## Ba2CaIrO6 [No. 225]
r²SCAN results
elongation ratio of the Wulff shape: 1
flatness of the equilibrium crystal shape: 1
weighted surface energy γ̄ (Wulff shape): 1.15 J/m^2
nanoparticle formation energy (size 5 nm): -2.264 eV per atom
Wulff crystal sphericity: 0.97

## CsHf2Sb2N [No. 123]
r²SCAN results
net magnetic moment μ: 0.00 Bohr magnetons per atom

## Sr12GdBi11Cu12S36 [No. 6]
r²SCAN results
ρ: 5.50 g/cm3
energy relative to the most stable decomposition products: 12 meV per atom
cohesive energy per atom: 3.96 eV per atom

## RaTiO3 [P63/mmc], (11-26) surface
r²SCAN+rVV10 results
ionization energy: 5.37 eV

## (102)-oriented gamma′-Cu3Al surface
r²SCAN+rVV10 results
specific surface energy: 1.87 J/m^2

## Ba3SbTe [No. 156]
HSE results
computed bandgap energy: 0.26 eV

## Sc2HfZrCN3 [No. 160]
r²SCAN results
enthalpy of formation: -1.88 eV per atom

## Fe2AlB2 [No. 127]
r²SCAN results
atomic volume: 8.8 Å³ per atom
experiment: Fe2AlB2 (Cmmm): volume = 9.28 Å³/atom (diffraction)

## Pb3Bi4Te6 [No. 166]
r²SCAN+rVV10 results
atomic volume: 34.5 Å³ per atom

## CaHg10TcTe4S8 [P1]
HSE results
computed bandgap energy: 0.49 eV

## Ta2Ga2C [No. 194]
r²SCAN results
bulk modulus: 169 GPa

## GaC2H6TeCl [No. 1]
r²SCAN+rVV10 results
computed bandgap energy: 2.34 eV

## Cs3CoFeWN4 [P1]
r²SCAN results
ρ: 5.39 g/cm3
cohesive energy per atom: 4.18 eV per atom

## Sc4GeS3 [No. 58]
r²SCAN results
enthalpy of formation: -1.82 eV per atom

## TmAgS2 [No. 62]
r²SCAN results
remark: 4f levels left out
computed bandgap energy: 2.51 eV

## MoRe2PtC2 [No. 187]
r²SCAN results
ρ: 16.16 g/cm3
cohesive energy per atom: 6.92 eV per atom
DOS at the Fermi level: 0.491 per eV per atom

## Sr2TmSbO6 [No. 14]
r²SCAN results
depth of the hole polaron level: 1.90 eV
hole self-trapping energy: 0.62 eV

## L10 NiPt [No. 123], neutral missing Pt atom (v_Pt)
r²SCAN results
total magnetic moment change ΔM upon vacancy formation: -0.32 μB

## NaCuO2 [C2/m]
r²SCAN+U+rVV10 results
computed bandgap energy: 1.03 eV

## Ba7Sr16Fe16SnN32 [P1]
r²SCAN results
atomic volume: 18.6 Å³ per atom

## Cu2SiTe3 [No. 9]
r²SCAN results
rigidity modulus: 29 GPa
elastic modulus: 74 GPa

## Pb2Al6SnSi6O24 [No. 147]
r²SCAN results
total (electronic + ionic) dielectric constant: 16.5

## RbCu2NbSe2S2 [No. 40]
HSE results
computed lowest direct bandgap: 2.58 eV
computed band gap including spin-orbit coupling: 2.56 eV
ρ: 4.15 g/cm3
energy relative to the most stable decomposition products: -4 meV per atom

## MgMo3Se4 [No. 1]
r²SCAN results
rigidity modulus: 37 GPa
elastic modulus: 94 GPa